| Formula | Space group | System | experimental value | Functional | Remark | Result |
|---|---|---|---|---|---|---|
| Ca3Fe2Te2O12 | I41/acd | - | - | r2SCAN | - | largest atomic moment 3.63 μB; magnetisation 0.00 T; lead of parallel spins over the best other order -18 meV per magnetic atom |
| Ba2HfO4 | I4/mmm | - | - | r2SCAN | - | density 7.34 g/cm³; energy above competing phases -10 meV/atom; cohesive energy 6.54 eV/atom |
| Sr3GeS4 | Pmn21 | - | - | HSE06 | - | formation energy -1.82 eV per atom |
| Ti2Si2PSe | P21/m | - | - | r2SCAN | - | net magnetic moment 0.00 μB per atom |
| LaTeI | Pnma | - | - | r2SCAN+rVV10 | - | density 6.20 g/cm³; energy above competing phases 78 meV/atom; cohesive energy 4.49 eV/atom |
| Pb3Bi24ThTe12Se12S4 | Cm | - | - | r2SCAN+rVV10 | - | volume 31.8 Å³ per atom |
| Hf3SnSi4O16 | P-4m2 | - | - | r2SCAN | - | net magnetic moment 0.00 μB per atom |
| PbLa2Sb2Te3 | Cmcm | - | - | r2SCAN+rVV10 | - | net magnetic moment 0.00 μB per atom |
| Li10PbHg5Sn4Te20 | I-4 | - | - | r2SCAN+rVV10 | - | density 5.52 g/cm³; energy above competing phases 31 meV/atom; cohesive energy 2.71 eV/atom |
| CdZn3O4 | Pmn21 | - | CdZn3O4 (alloy, P63mc): band gap = 2.46 eV (film, near-band-edge luminescence) | an optimally tuned hybrid with spin-orbit coupling | - | theoretical band gap 2.45 eV |
| KSr7V4O16TeI | P1 | (001) surface plane | - | r2SCAN | - | surface energy 0.08 J/m² |
| Ga3Zr8Si5Te8 | P-4m2 | - | - | r2SCAN | - | net magnetic moment 0.00 μB per atom |
| Ba3Pb2O3 | P4/nmm | (001) surface | - | r2SCAN | on the BaO side of (001), next to Ba and O | energy of H2's fragments side by side in r2SCAN -0.03 eV |
| LaUS2 | R-3m | - | - | r2SCAN | - | formation energy -2.07 eV per atom |
| GaAl3Sb2As2 | P-4m2 | H interstitial | - | the study of a defect (r2SCAN+rVV10, against HSE06's band edges) | - | defect's formation energy in mid-gap, under the growth that favours it 1.49 eV |
| WIr8Tl | Cmcm | - | - | r2SCAN | - | formation energy -0.08 eV per atom |